DFT results

Formula	Symmetry	Case	expt.	Method	Remark	Result
delafossite PdCoO2	R-3m, No. 166	+0.5% [0001] uniaxial strain	PdCoO2 (delafossite 3R, R-3m): resistivity 3.1 μΩ cm (in the basal plane, 295 K, four-wire transport on focused-ion-beam-patterned crystal); unstrained PdCoO2 (R-3m): resistivity 1070 μΩ cm (single crystal, along c, 300 K)	r2SCAN	-	lowest optical phonon at the zone centre (negative if imaginary) 161.3 cm⁻¹; resistivity from phonons at 300 K (in the basal plane) 3.259 μΩ cm; resistivity from phonons at 300 K (along c) 934.7 μΩ cm; electron-phonon coupling constant λ 0.060; electrons' mean free path at 300 K 48.78 nm
W3Rh	Pm-3m, No. 221	-	-	r2SCAN	-	volume 15.4 Å³/atom
GeClBr	C2/m	-	-	r2SCAN+rVV10	without LO-TO splitting	highest zone-center phonon 287 cm-1
LaBiRuAlO6	R3, No. 146	at a pressure of 12 GPa	-	rev-vdW-DF2	-	volume 11.0 Å³/atom
RhIn2	Cmc2_1, No. 36	uniaxial ε_[001] = +3%, ε⊥ = 0	-	r2SCAN	-	lowest optical phonon at the zone centre (negative if imaginary) 37.19 cm⁻¹
AgCu2Br4	I-4	-	-	GFN1-xTB (tight binding)	-	volume 29.3 Å³/atom
MgZnCdGe3As6	P1, No. 1	-	-	PET-OMat-S (machine-learned potential)	-	volume 25.2 Å³/atom
BaCaS2	R-3m	-	-	r2SCAN+SOC	-	calculated band gap 2.47 eV
Zn6S2Te3Se	P1, No. 1	-	-	HISS	-	electron effective mass 0.16 m_e
L21 TaFe2Al	-	+1.6% biaxial strain parallel to (110)	-	PET-OMat-S (machine-learned potential)	-	mean lattice thermal conductivity at 300 K 23.49 W/(m K); mean lattice thermal conductivity at 300 K with a single isotope of each element 23.77 W/(m K)
Ba5SSe4	Immm, No. 71	-	-	optPBE-vdW	-	volume 36.2 Å³/atom
CdHgZn2Se4	R3m, No. 160	-	-	PBEsol	-	formation energy -0.50 eV/atom
AgRhPbS4	Imma	-	-	r2SCAN	-	hole mass (harmonic mean over directions) 0.779 m_e
TaNb5S6	P-31m, No. 162	+3% biaxial strain parallel to (0001)	-	PBEsol	without LO-TO splitting	highest zone-center phonon 380 cm-1
wurtzite InP	-	uniaxial ε_[11-20] = -2.4%, ε⊥ = 0	-	Vashishta (force field)	-	energy relative to the unstrained cell 4.917 meV/atom; uniaxial stress, positive in tension -2.550 GPa
Sc3InYN5	R3m, No. 160	-	-	PBEsol	-	hole mass (harmonic mean over directions) 0.399 m_e; shear modulus (Hill average) 128.0 GPa; Young's modulus (Hill average) 315.2 GPa; elastic constant C11 383.5 GPa; elastic constant C12 108.1 GPa
KLiTlTaSe4	I222	-	-	r2SCAN	-	hole mass (harmonic mean over directions) 1.079 m_e
CuBiHfS4	Imma, No. 74	-	-	PET-OMat-S (machine-learned potential)	-	shear modulus (Hill average) 30.81 GPa; Young's modulus (Hill average) 79.49 GPa; Poisson's ratio (Hill average) 0.290; longitudinal speed of sound in a polycrystal 4.127 km/s; transverse speed of sound in a polycrystal 2.244 km/s; elastic Debye temperature 264.2 K
Al2CTe	I-42d, No. 122	-	-	PBEsol	-	hole mass (harmonic mean over directions) 0.407 m_e; shear modulus (Hill average) 52.36 GPa; Young's modulus (Hill average) 132.5 GPa; elastic constant C11 152.3 GPa; elastic constant C12 55.37 GPa
MnTiF6	P-1, No. 2	-	-	HSE06	-	formation energy -3.39 eV/atom
CsAuZnTe2	Cmme	-	-	PBEsol	-	bulk modulus 19 GPa
Rb2MnI4	I4/mmm, No. 139	-0.75% biaxial strain parallel to (001)	-	M06-SX	-	calculated band gap 4.02 eV
epsilon-In2S3	-	+1% biaxial strain parallel to (10-10)	-	HSE06	-	lowest optical phonon at the zone centre (negative if imaginary) 62.52 cm⁻¹
ZrTi2S3Se3	P3m1, No. 156	-	-	r2SCAN+D3(BJ)	-	density of states within about 0.2 eV of the Fermi level 0.179 states/eV per atom
YNiSiN	P4/nmm	on the lattice of LaNiSiN	-	LDA	-	density of states within about 0.2 eV of the Fermi level 0.427 states/eV per atom
ScGaAl2N4	Pm, No. 6	at a pressure of 8 GPa	-	HSE06	-	calculated smallest direct gap 4.600 eV
Mg2Zn5Te7	R3m, No. 160	-	-	SOGGA	-	volume 29.1 Å³/atom
Ga6P5As	P-4m2, No. 115	-	-	r2SCAN	-	lattice constant a 3.880 Å; lattice constant c 16.45 Å; density 4.344 g/cm³; mean distance to the nearest neighbour 2.371 Å
LiCuGa2Se4	I-42m	-	-	DSH	-	calculated band gap 2.16 eV
B2 RuSi	-	-	-	PET-OMAD-S (machine-learned potential)	-	bulk modulus 250 GPa
CdAl4As4S	R3m, No. 160	-0.5% biaxial strain parallel to (10-10)	-	SevenNet-l3i5 (machine-learned potential)	-	volume 23.8 Å³/atom
Ca2MgSbAs	Cmc2_1, No. 36	-	-	r2SCAN	-	volume 27.2 Å³/atom